First-principles data

- GeSi4 (#160), +3% [0001] uniaxial strain: DFT-PBEsol mean transverse strain -0.493 %
- W2S3Te (#26), -1.2% [100] uniaxial strain: PBE+D3(BJ) (remark: doubtful) mean electron mass 0.57 electron masses
- WRe3S4Te4 (R3m): r2SCAN+SOC (remark: doubtful) density of states within about 0.4 eV of the Fermi level 0.246 states/eV per atom
- Hf2Zr2NbN5 (R3m): SevenNet-0 (machine-learned potential) (remark: without LO-TO splitting) top optical phonon 548 cm⁻¹
- InGa3Al2P2As4 (P1): DFT-PBEsol computed band gap 0.99 eV
- Ag (#225): DFT-r2SCAN density of states within about 0.2 eV of the Fermi level 0.258 states/eV per atom, mean Fermi velocity 14.71 10⁵ m/s, shear modulus (Hill average) 29.98 GPa, Young's modulus (Hill average) 82.09 GPa, elastic constant C11 125.6 GPa, elastic constant C12 93.89 GPa [experimental value: shear modulus 30.3 GPa (293 K, isotropic aggregate), Young's modulus 82.7 GPa (293 K, isotropic aggregate), C11 124 GPa (single crystal, 300 K), C12 93 GPa (single crystal, 300 K)]
- Sn3Ge4Si3 (#8): PET-MAD-S 1.6 (machine-learned potential) shear modulus (Hill average) 32.16 GPa, Young's modulus (Hill average) 81.93 GPa, Poisson's ratio (Hill average) 0.274, Vickers hardness (empirical estimate) 4.856 GPa, longitudinal speed of sound in a polycrystal 4.655 km/s, transverse speed of sound in a polycrystal 2.598 km/s
- VTi3Si2Ge2 (#47), +1.6% isotropic strain within the (001) plane: DFT-r2SCAN (remark: doubtful: the average over energy may be far from the value at the Fermi level itself, and can even change the other way) density of states within about 0.2 eV of the Fermi level 0.581 states/eV per atom
- Au6CSi2 (P-62m), at 8 GPa: DFT-PBEsol density of states within about 0.2 eV of the Fermi level 0.392 states/eV per atom
- CrMo2Sc (#10), +1% isotropic strain within the (100) plane: DFT-PBEsol longest distance from Cr to its first shell of neighbours 2.744 Å, strain normal to the (100) plane -1.115 %
- WSi2C3 (#156): PET-MAD-S 1.6 (machine-learned potential) energy of formation 0.04 eV per atom
- Zr3HfS8 (#115): DFT (LDA) lowest optical phonon at the zone centre (negative if imaginary) -59.68 cm⁻¹